HSE06+D3 gives Ge2H6O2S (#63) an electron effective mass m* of 0.77 m0. LDA+SOC gives NbV5 (P-3m1) (+2% uniaxial strain along [0001]) a near-Fermi-level density of states (DOS, window half-width ≈ 0.2 eV) of 1.738 states/eV per atom. PBEsol predicts that CaCoNiPb2 (#131) (remark: without LO-TO splitting) has an ω_max(Γ) of 212 cm^-1. MACE-MPA-0 (machine-learned potential) predicts that YRu3B2 (#191) has a volume per atom of 13 Å³/atom. Experimentally, YRu3B2 (P6/mmm) has a volume of 13.13 Å³/atom (diffraction).